First-principles data

Q: What does MACE-MPA-0 (machine-learned potential) give for Cu2SbTe [P-6m2]?
A: The atomic volume is 21 Å^3/atom.

Task: estimate the HSE result for CaAuInGa [C2/m] (at 4.5 GPa).
Answer: atomic volume 21 Å^3/atom

Task: estimate the HSE result for ZnTe [P63/mmc, hexagonal].
Answer: atomic volume 24 Å^3/atom
When ZnTe (F-43m) is measured, the volume is 28.08 Å³/atom (diffraction).

Q: What does Stillinger-Weber (force field) give for Cd2Zn2SeTe3 [Pmm2, orthorhombic]?
A: The atomic volume is 29 Å^3/atom.

Task: estimate the PET-OMAD-S (machine-learned potential) result for In4AlP4Sb [Imm2, orthorhombic] (+0.75% [010] uniaxial strain).
Answer: atomic volume 26 Å^3/atom

Q: What does GGA-PBEsol give for NbP2 [C2/m, monoclinic] (+0.5% (001) biaxial strain)?
A: The atomic volume is 16 Å^3/atom.

Q: What does GGA-PBEsol give for Ta [Im-3m, cubic] (-1% [001] uniaxial strain)?
A: The atomic volume is 18 Å^3/atom.
In the lab, unstrained Ta (Im-3m) shows a volume of 18.01 Å³/atom (diffraction).

Task: estimate the DFT-LDA result for WC-type ZrS [P-6m2] (+1% biaxial strain in the (10-10) plane).
Answer: atomic volume 17 Å^3/atom
In experiments on unstrained ZrS (P4/nmm), the volume is 19.88 Å³/atom (diffraction).